rutile IrO<sub>2</sub>
functional: r2SCAN meta-GGA
mean atomic volume: 10.6 Å³ per atom
measured: volume = 10.68 Å³/atom (diffraction)

rock-salt ScP (space group Fm-3m)
functional: r2SCAN meta-GGA
mean atomic volume: 18.8 Å³ per atom
measured: volume = 18.74 Å³/atom (diffraction)

Pb<sub>x</sub>Cr<sub>1−x</sub>Te (x = 0.867) (space group Fm-3m), statistically disordered mixed crystal
functional: r²SCAN+rVV10
mean atomic volume: 32.8 Å³ per atom

Ni0.625Cu0.375O (space group Fm-3m), random alloy
functional: r²SCAN+U
mean atomic volume: 9.3 Å³ per atom

Mg1 Se2 Zn1 (space group Pmn2<sub>1</sub>)
functional: r²SCAN+rVV10
mean atomic volume: 24.2 Å³ per atom

BP<sub>x</sub>As<sub>1−x</sub>O<sub>4</sub> (x = 0.238) (space group I-4), statistically disordered mixed crystal
functional: r2SCAN meta-GGA
mean atomic volume: 11.2 Å³ per atom

Mg<sub>x</sub>Cu<sub>1−x</sub>WO<sub>4</sub> (x = 0.25) (space group P2/c), statistically disordered mixed crystal
functional: r2SCAN meta-GGA
remark: The cell didn't keep the structure that is given, since it was strained by 6%, so its values are those of a distorted form
mean atomic volume: 11.0 Å³ per atom

GdV<sub>x</sub>Ga<sub>1−x</sub>O<sub>3</sub> (x = 0.5) (space group Pnma), statistically disordered mixed crystal
functional: r²SCAN+U
mean atomic volume: 11.4 Å³ per atom

Cl6 Fe1 V1 (space group C2/c)
functional: r²SCAN+U+rVV10
mean atomic volume: 23.1 Å³ per atom

O10 Sc2 Se3 (space group P2<sub>1</sub>/c)
functional: r2SCAN meta-GGA
mean atomic volume: 14.7 Å³ per atom
measured: volume = 14.50 Å³/atom (298 K, diffraction)

ScSi<sub>1−x</sub>Ga<sub>x</sub> (x = 0.5) (space group Cmcm), statistically disordered mixed crystal
functional: r2SCAN meta-GGA
mean atomic volume: 19.0 Å³ per atom

Co<sub>x</sub>Fe<sub>1−x</sub>B (x = 0.75) (space group Pnma), statistically disordered mixed crystal
functional: r2SCAN meta-GGA
mean atomic volume: 7.7 Å³ per atom

Bi2 Nb3 S6 (space group P6<sub>3</sub>/mcm)
functional: r2SCAN meta-GGA
mean atomic volume: 22.9 Å³ per atom

(Lu<sub>x</sub>Sc<sub>1−x</sub>)<sub>2</sub>Si<sub>2</sub>O<sub>7</sub> (x = 0.75) (space group C2/m), statistically disordered mixed crystal
functional: r2SCAN meta-GGA
mean atomic volume: 12.3 Å³ per atom

Mg2 N3 Ta1 (space group C2/m)
functional: r2SCAN meta-GGA
mean atomic volume: 10.4 Å³ per atom

LaLu0.125Sc0.875O3 (space group Pnma), random alloy
functional: r2SCAN meta-GGA
mean atomic volume: 13.5 Å³ per atom

Bi1 S4 Sc6 (space group Cmcm)
functional: r2SCAN meta-GGA
mean atomic volume: 19.7 Å³ per atom

KReO2F4 (space group P-421m)
functional: r²SCAN+rVV10
mean atomic volume: 17.2 Å³ per atom

Cu1 Ni1 Sr2 (space group R3m)
functional: r²SCAN+rVV10
mean atomic volume: 29.4 Å³ per atom

Lu0.35Bi0.65VO4 (space group I41/a), random alloy
functional: r2SCAN meta-GGA
mean atomic volume: 12.2 Å³ per atom

BaMnP2O7 (space group P-1)
functional: r²SCAN+U
mean atomic volume: 13.3 Å³ per atom

Pd13Te3 (space group Fd-3m)
functional: r2SCAN meta-GGA
mean atomic volume: 16.3 Å³ per atom
measured: volume = 15.88 Å³/atom (diffraction)

O24 P6 Sr1 Zr4 (space group R-3)
functional: r2SCAN meta-GGA
mean atomic volume: 14.8 Å³ per atom

FeAl<sub>1−x</sub>Si<sub>x</sub> (x = 0.767) (space group Pm-3m), statistically disordered mixed crystal
functional: r2SCAN meta-GGA
mean atomic volume: 10.4 Å³ per atom

9R-BaMnO3 (space group R-3m)
functional: r²SCAN+U
mean atomic volume: 13.0 Å³ per atom
measured: volume = 12.93 Å³/atom (diffraction)

post-perovskite CaRhO<sub>3</sub>
functional: r2SCAN meta-GGA
mean atomic volume: 11.1 Å³ per atom

MgNb2O6 (space group P42/mnm)
functional: r2SCAN meta-GGA
mean atomic volume: 11.4 Å³ per atom
measured: MgNb2O6 (Pbcn): volume = 11.31 Å³/atom (diffraction)

(Ta<sub>x</sub>Nb<sub>1−x</sub>)<sub>2</sub>Se<sub>3</sub> (x = 0.75) (space group P2<sub>1</sub>/m), statistically disordered mixed crystal
functional: r2SCAN meta-GGA
mean atomic volume: 20.6 Å³ per atom

Hf1.25Ti3.75Si4 (space group P41212), random alloy
functional: r2SCAN meta-GGA
mean atomic volume: 15.8 Å³ per atom

Br8 Hg2 Np1 Rb1 (space group P-1)
functional: r²SCAN+rVV10
mean atomic volume: 35.1 Å³ per atom

(In<sub>x</sub>Rh<sub>1−x</sub>)<sub>2</sub>O<sub>3</sub> (x = 0.75) (space group R-3c), statistically disordered mixed crystal
functional: r2SCAN meta-GGA
mean atomic volume: 12.2 Å³ per atom

TiAl3-type HfGa<sub>3</sub>
functional: r2SCAN meta-GGA
mean atomic volume: 16.8 Å³ per atom
measured: volume = 17.01 Å³/atom (diffraction)